{"formula": "U2SiO8·2H2O", "sg": "Fddd", "experimental value": "volume = 12.83 Å³/atom (diffraction)", "xc": "the RPA on the volume (on r2SCAN's orbitals)", "volume by the RPA [Å³ per atom]": 12.52}
{"formula": "CuReN2", "sg": "P63/mmc", "xc": "the RPA on the volume (on r2SCAN's orbitals)", "volume by the RPA [Å³ per atom]": 10.70}
{"formula": "Cu2 Mg1 S1 Si1 Te3", "sg": "Cm", "xc": "the RPA on the volume (on r2SCAN's orbitals)", "volume by the RPA [Å³ per atom]": 25.16}
{"formula": "strontium thorium hydride Sr₂Th₄H₁₃", "sg": "Pmmm", "xc": "the RPA on the volume (on r2SCAN's orbitals)", "volume by the RPA [Å³ per atom]": 13.07}
{"formula": "H3 Mn4 O8", "sg": "P1", "xc": "the RPA on the volume (on r2SCAN's orbitals)", "volume by the RPA [Å³ per atom]": 8.60}
{"formula": "NaFeO3", "sg": "Cmcm", "xc": "the RPA on the volume (on r2SCAN's orbitals)", "volume by the RPA [Å³ per atom]": 9.94}
{"formula": "copper aluminum telluride CuAlTe₂", "sg": "I-42d", "xc": "the RPA on the volume (on r2SCAN's orbitals)", "volume by the RPA [Å³ per atom]": 27.48}
{"formula": "lithium selenide Li₂Se", "sg": "I4/mmm", "experimental value": "Li2Se (Fm-3m): volume = 18.05 Å³/atom (diffraction)", "xc": "the RPA on the volume (on r2SCAN's orbitals)", "volume by the RPA [Å³ per atom]": 17.36}
{"formula": "sodium magnesium tungsten oxide Na₄MgWO₆", "sg": "C2/c", "xc": "the RPA on the volume (on PBEsol's orbitals)", "volume by the RPA [Å³ per atom]": 11.35}
{"formula": "B1 H1 O2", "sg": "P2₁2₁2₁", "experimental value": "B1 H1 O2 (P21/c): volume = 8.87 Å³/atom (diffraction)", "xc": "the RPA on the volume (on r2SCAN's orbitals)", "volume by the RPA [Å³ per atom]": 7.01}
{"formula": "B12 H9 Mg1", "sg": "C2/m", "xc": "the RPA on the volume (on r2SCAN's orbitals)", "volume by the RPA [Å³ per atom]": 9.01}
{"formula": "magnesium iron hydride Mg₅Fe₃H₂₀", "sg": "Cm", "xc": "the RPA on the volume (on r2SCAN's orbitals)", "volume by the RPA [Å³ per atom]": 7.04}